NaAg3Te4 in Pnma; an independent-particle absorption spectrum (r2SCAN+rVV10, shifted to HSE06's gap); Δn at 589 nm 1.346; RI at 589 nm 4.31; calculated energy of the absorption threshold above the fundamental gap 0.30 eV
cesium trifluoride in I4/mcm; an independent-particle absorption spectrum (r2SCAN, shifted to HSE06's gap); Δn at 589 nm 0.515; RI at 589 nm 1.77; calculated energy of the absorption threshold above the fundamental gap 0.05 eV
AgCaTeF in P4/nmm; an independent-particle absorption spectrum (r2SCAN+rVV10, shifted to HSE06's gap); Δn at 589 nm 0.032; RI at 589 nm 2.80; calculated energy of the absorption threshold above the fundamental gap 0.04 eV
tetragonal CsAuBr3 perovskite; an independent-particle absorption spectrum (r2SCAN+rVV10, shifted to HSE06's gap) (remark: on HSE06's gap); Δn at 589 nm 1.205; RI at 589 nm 1.17
SnICl in Pnma; an independent-particle absorption spectrum (r2SCAN+rVV10, shifted to HSE06's gap); Δn at 589 nm 0.324; RI at 589 nm 2.69; calculated energy of the absorption threshold above the fundamental gap 0.03 eV
barium trisulfide in P-42_1m; an independent-particle absorption spectrum (r2SCAN+rVV10, shifted to HSE06's gap); Δn at 589 nm 0.181; RI at 589 nm 2.53; calculated energy of the absorption threshold above the fundamental gap 0.14 eV
gamma-germanium nitride; an independent-particle absorption spectrum (r2SCAN, shifted to HSE06's gap); Δn at 589 nm 0.000; RI at 589 nm 2.47; calculated energy of the absorption threshold above the fundamental gap 0.51 eV; vs expt.: refractive index = 2.4 (Brillouin scattering combined with laser ultrasonics)
ScSCl in Pmmn; an independent-particle absorption spectrum (r2SCAN, shifted to HSE06's gap); Δn at 589 nm 0.317; RI at 589 nm 2.31; calculated energy of the absorption threshold above the fundamental gap 0.30 eV
CaInBr3 in Cmcm; an independent-particle absorption spectrum (r2SCAN+rVV10, shifted to HSE06's gap); Δn at 589 nm 0.018; RI at 589 nm 2.11; calculated energy of the absorption threshold above the fundamental gap 0.31 eV
Sr2P2Se6 in P2_1/c; an independent-particle absorption spectrum (r2SCAN, shifted to HSE06's gap); Δn at 589 nm 0.093; RI at 589 nm 2.55; calculated energy of the absorption threshold above the fundamental gap 0.18 eV
BSeF in Amm2; an independent-particle absorption spectrum (r2SCAN+rVV10, shifted to HSE06's gap); Δn at 589 nm 0.904; RI at 589 nm 2.05; calculated energy of the absorption threshold above the fundamental gap 0.46 eV
Li4Ta2O5 in Pmma; an independent-particle absorption spectrum (r2SCAN+rVV10, shifted to HSE06's gap); Δn at 589 nm 1.105; RI at 589 nm 2.75; calculated energy of the absorption threshold above the fundamental gap 0.05 eV
Li3SrAlTe4 in P-43m; an independent-particle absorption spectrum (r2SCAN, shifted to HSE06's gap); Δn at 589 nm 0.000; RI at 589 nm 2.32; calculated energy of the absorption threshold above the fundamental gap 0.39 eV
Rb6(TeO3)TeF2 in P3m1; an independent-particle absorption spectrum (r2SCAN, shifted to HSE06's gap); Δn at 589 nm 0.072; RI at 589 nm 1.87; calculated energy of the absorption threshold above the fundamental gap 0.00 eV
pertechnetyl fluoride in P2_1/c; an independent-particle absorption spectrum (r2SCAN+rVV10, shifted to HSE06's gap); Δn at 589 nm 0.464; RI at 589 nm 2.35; calculated energy of the absorption threshold above the fundamental gap 0.07 eV
Sb2O3 in Fd-3m; an independent-particle absorption spectrum (r2SCAN, shifted to HSE06's gap); Δn at 589 nm 0.000; RI at 589 nm 2.13; calculated energy of the absorption threshold above the fundamental gap 0.17 eV; vs expt.: refractive index = 2.073 (senarmontite, single crystal, at 671 nm); Sb2O3 (valentinite, Pccn): size of the birefringence = 0.17 (single crystal)